First-principles data

Calculations on MgAl2Se4 (R-3m, #166) with r2SCAN+rVV10 yield a calculated Kane parameter E_p for the transition across the lowest direct bandgap of 0.78 eV.
With PBEsol, we obtain for PdPb2 (Fm-3m) (wavelength: 633, thickness: 10) a b* component in CIE L*a*b* color space of 22, a chroma C* of 22, a solar absorptance α_s (flat surface) of 21 %, a T_vis (daylight, 10 nm thick film) of 41 %, a hyperbolic bandwidth of 0.00 eV and a difference in reflectivity between polarization directions at a wavelength of 633 nm of 0 points.
Calculations on AgTe3 (Im-3m, #229) with r2SCAN yield a lowest principal plasma energy of 6.69 eV, a solar absorptance α_s (flat surface) of 18 % and a T_vis (daylight, 200 nm thick film) of 0.0 %.
With r2SCAN, we obtain for YP2O6F (I-42d, #122) an ε_s of 5.8.
Calculations on Cs2ZnSnSe4 (I-42m, #121) with HSE06 yield a calculated band-gap energy of 2.69 eV.
Calculations on RhPt2Bi2Te2 (R3m, #160) with r2SCAN+rVV10 yield a formation energy from the elements of -0.22 eV/atom.
Calculations on Hg3Te2Cl2 (I213, #199) with r2SCAN+rVV10 yield a cell volume per atom of 28.8 Å³/atom. In experiments on it, the volume is 29.01 Å³/atom (diffraction).
Calculations on Ir2PtBe (P4mm, #99) with r2SCAN yield an inverse absorption coefficient α⁻¹ at 30.4 nm from time-dependent density functional theory of 12.5 nm, an inverse absorption coefficient α⁻¹ at 58.4 nm from time-dependent density functional theory of 4.3 nm, a TDDFT reflectance at 30.4 nm of 2.36 % and a TDDFT reflectance at 58.4 nm of 28.8 %.
With r2SCAN, we obtain for NaAuSe (Pmma, #51) a high-frequency dielectric constant ε_∞ of 5.69, a frequency of the lowest Γ-point optical mode of 34 1/cm and a maximum zone-center phonon frequency with LO-TO splitting of 255 1/cm.
Calculations on Rb2LiAlH6 (Fm-3m, #225) with rev-vdW-DF2 yield a cell volume per atom of 13.0 Å³/atom.
With a learned potential, on a structure that the potential relaxed and DFT didn't, we obtain for Y2PdH4 (I4/mmm, #139) a volume after relaxation with a machine-learning interatomic potential instead of DFT of 11.46 Å³/atom, an E_f (MLIP energy and geometry, not DFT-relaxed) of -0.674 eV/atom and a MLIP energy above competing phases (MLIP-relaxed structure, no DFT relaxation) of 97 meV/atom.
Calculations on CsYO2 (R-3m, #166) with r2SCAN yield a formation energy from the elements of -2.89 eV/atom.
Calculations on YZn2Al6P8 (R-3m, #166) with r2SCAN yield a cell volume per atom of 20.5 Å³/atom.
With r2SCAN, of the electrons alone, at long wavelengths, we obtain for PbGe2Br3Cl3 (P3, #143) a n of 2.170 and a linear birefringence of 0.304.
Calculations on NaBaInAs2 (Cmc21, #36) with HSE06 yield a calculated minimum direct energy gap of 0.84 eV, a crystallographic density D_x of 5.05 g cm⁻³ and a decomposition energy ΔE_d (compound minus competing phases) of -36 meV/atom.
With r2SCAN, we obtain for HgInGaTe4 (I-4, #82) a crystallographic density D_x of 6.22 g cm⁻³, a decomposition energy ΔE_d (compound minus competing phases) of 5 meV/atom and a crystal binding energy relative to isolated atoms of 2.50 eV/atom.
With r2SCAN+rVV10, we obtain for LaNiBe4 (P-6m2) a cell volume per atom of 13.1 Å³/atom.
Calculations on LiCaSb (Pnma, #62) with r2SCAN+rVV10 (remark: without LO-TO splitting) yield a maximum zone-center phonon frequency (no LO-TO splitting) of 369 1/cm.
With r2SCAN, we obtain for Gd2Ni3B6 (Cmmm, #65) a shear modulus G of 143 GPa and a modulus of elasticity in tension of 344 GPa.
Calculations on MgRh2Tl (Fm-3m, #225) with phonons alone in PBEsol, at 300 K yield an electron mean free path at room temperature of 26.8 nm.
With r2SCAN, we obtain for CsLuF4 (Cmcm, #63) a high-frequency dielectric constant ε_∞ of 2.09, a frequency of the lowest Γ-point optical mode of -32 1/cm and a maximum zone-center phonon frequency with LO-TO splitting of 497 1/cm.
With HSE06 with spin-orbit coupling, we obtain for HgInTe2Br (Pmn21) a HSE06 band-gap energy (SOC included) of 1.30 eV, a spin splitting at the top of the valence band with the HSE06 hybrid functional of 84 meV, a Rashba spin-orbit coupling parameter at the top of the valence band in HSE06 of 1.46 eV Å, a proportion of spin along one axis at the top of the valence band (HSE06 functional) of 100 %, an overall uniaxial spin fraction at the valence band maximum in HSE06 of 100 % and a spin splitting at the bottom of the conduction band with the HSE06 hybrid functional of 20 meV.
Calculations on MnWN2 (R3m, #160) with r2SCAN yield a calculated band-gap energy of 0.72 eV.
Calculations on Hf6ZnSb2 (P-62m) with r2SCAN yield a cell volume per atom of 20.9 Å³/atom.